Simulation summary

| Compound | Symmetry | Case | observed | Functional | Remark | Result |
|---|---|---|---|---|---|---|
| tetragonal MnNb8 | I4/mmm | - | - | PET-OMat-S (machine-learned potential) | - | G_Hill 21.50 GPa; E_VRH 62.01 GPa; c11 246.8 GPa; c12 135.8 GPa; c13 142.0 GPa; c33 265.5 GPa |
| monoclinic TlCs2H3F6 | C2/m | - | - | SevenNet-0 (machine-learned potential) | - | formation energy per atom -2.1 eV/atom |
| (0001)-oriented rhombohedral Cu3Pd3Pt surface | R-3 | slab thickness = 8.7 Å | - | DFT (r2SCAN) | - | work function 5.2 eV |
| AlPSe3 | R3 | - | - | rVV10 | without LO-TO splitting | highest optical phonon frequency at Γ 378 cm^-1 |
| (11-20)-oriented rhombohedral Sc3La2 surface | R-3m | slab thickness = 3.4 Å | - | DFT (r2SCAN) | - | near-Fermi-level density of states (DOS, window half-width ≈ 0.2 eV) 2.716 states/eV per atom |
| trigonal In2NiPt3La2 | P3m1 | - | - | r²SCAN+rVV10 | - | near-Fermi-level density of states (DOS, window half-width ≈ 0.4 eV) 0.497 states/eV per atom |
| monoclinic Pb2NaO6I | P2_1/c | - | - | evGW@r²SCAN | - | computed maximum bandgap in the neighbourhood of the Fermi energy 5.217 eV; computed gap between the highest occupied and lowest unoccupied levels 5.217 eV |
| tetragonal Al4Pt2RhRu | P4mm | - | - | DFT (r2SCAN) | - | cell parameter a 3.074 Å; c 11.66 Å; ρ_calc 10.58 g/cm³; average distance from each atom to its closest neighbor 2.583 Å; closest atom–atom distance 2.555 Å |
| orthorhombic CuPtLa2Mg4 | Amm2 | - | - | DFT (LDA) | - | near-Fermi-level density of states (DOS, window half-width ≈ 0.4 eV) 0.585 states/eV per atom |
| C15 Laves phase V2Ta | - | Sb incorporated on the vanadium sublattice, 1 in every 16 substituted | - | DFT (PBEsol) | - | near-Fermi-level density of states (DOS, window half-width ≈ 0.4 eV) 0.940 states/eV per atom |
| SnGe5SeTe5 | Pm | Cu substituting for Sn, 1 in 4 | - | DFT (LDA) | doubtful: it includes the strain energy of another functional's geometry | substitutional energy 0.8 eV |
| tetragonal USbAs | P4/nmm | - | volume = 24.32 Å³/atom (diffraction) | PET-OMat-S (machine-learned potential) | - | volume per atom 24 A^3/atom |
| tetragonal CuAg6 | I4/mmm | neutral Cu-on-Ag antisite (site 2 of 3), 35-atom host supercell, Cu-rich regime | - | SOGGA11 | doubtful: it includes the strain energy of another functional's geometry | formation energy E_f 0.1 eV |
| tetragonal CuAg3Pd12 | P4/mmm | neutral Ag vacancy (site 1 of 2), 32-atom cell, chemical potentials of the pure elements | - | r²SCAN+D3(BJ)-ATM | - | formation energy E_f 1.6 eV |
| rhombohedral ordered Cd0.2Zn0.8S0.4Se0.6 | R3m | - | - | DFT (PBEsol) | - | computed Eg^dir 1.199 eV |
| (11-20)-oriented hexagonal Ga2Au2HfLa surface | P-6m2 | slab thickness = 6.7 Å | - | SG4 | - | work function 3.9 eV |
| La4InTe3 | I4/mmm | neutral In interstitial, 32-atom cell, from the pure elements | - | DFT (r2SCAN) | - | formation energy E_f 2.6 eV |
| hexagonal Bi2MnHf3Sc3 | P-62m | - | - | PBEsol+DMFT | - | maximum PM-phase persistent d-shell moment 0.651 μB; largest unscreened (instantaneous) d-shell local moment 2.061 μB |
| (100)-oriented tetragonal AuMg2BaSi surface | I4mm | slab thickness = 4.5 Å | - | hybrid DFT (HSE06) | doubtful | near-Fermi-level density of states (DOS, window half-width ≈ 0.2 eV) 0.490 states/eV per atom |
| cubic Laves phase Ir2Sc | - | Lu incorporated on the Sc sublattice, 1 in every 8 substituted | - | DFT (LDA) | - | near-Fermi-level density of states (DOS, window half-width ≈ 0.4 eV) 0.802 states/eV per atom |
| tetragonal GaCd2AgS4 | I-42m | - | GaCd2AgS4 (Pmn21): volume = 23.30 Å³/atom (293 K, diffraction) | DFT (r2SCAN) | - | volume per atom 23 A^3/atom |
| monoclinic PtPd2NiY4As4 | Pm | - | - | DFT (PBEsol) | - | formation energy per atom -1.2 eV/atom |
| Cd3Hg3S2Te4 | Pm | Cl substituting for Te (site 2 of 4), 1 in 8 | - | DFT (r2SCAN) | - | substitutional energy -0.4 eV |
| La3YTe4O4 | C2 | - | - | DFT (PBEsol) | - | near-Fermi-level density of states (DOS, window half-width ≈ 0.4 eV) 0.223 states/eV per atom; enthalpy of mixing ΔH_mix from the Cmce end members LaTeO and YTeO 5.493 meV atom⁻¹ |
| Cu3Au-type Ir3Ta | - | W incorporated on the Ta sublattice, 1 in every 8 substituted | - | DFT (r2SCAN) | - | cell parameter a 3.901 Å; doped-site bond distance d_avg, averaged over the 12 nearest neighbours 2.737 Å; lattice volume change on a per-atom basis -0.264 % |
| Hf2SiAsTe2 | P-4m2 | sheet, 1 layer | - | r²SCAN+D3(BJ) | - | cleavage energy 0.4 J m-2 |
| NbSn2PtTe4Se4 | P2/m | - | - | HSE06+D3(BJ) | doubtful: it includes the strain energy of another functional's geometry | formation energy per atom -0.3 eV/atom |
| Ac4Cu2Ag2O4SeS3 | Fmm2 | - | - | DFT (r2SCAN) | - | reciprocal of the direction-averaged inverse hole effective mass 0.744 m_e; enthalpy of mixing ΔH_mix from the I4mm end members Ac4Cu4O4SeS3 and Ac4Ag4O4SeS3 19.97 meV atom⁻¹ |
| monoclinic Mn2TaS6 | C2/m | neutral H in an interstitial position, supercell of 27 atoms | - | DFT (LDA) | - | near-Fermi-level density of states (DOS, window half-width ≈ 0.4 eV) 0.419 states/eV per atom; spin polarization near the Fermi level -63.50 %; total spin magnetic moment of the cell 14.36 μB; maximum site-projected spin moment 2.577 μB |
| (100)-oriented monoclinic Cu4Ni3 surface | C2/m | slab thickness = 12.3 Å | - | BEEF-vdW | - | work function 4.8 eV |
| (010)-oriented orthorhombic InNiMg surface | Pnma | slab thickness = 8.6 Å | - | DFT (r2SCAN) | - | surface energy per unit area 1.1 J m-2 |
| (001)-oriented monoclinic Pb2SO4F2 surface | C2/c | slab thickness = 16.4 Å | - | DFT (r2SCAN) | - | surface energy per unit area 0.3 J m-2 |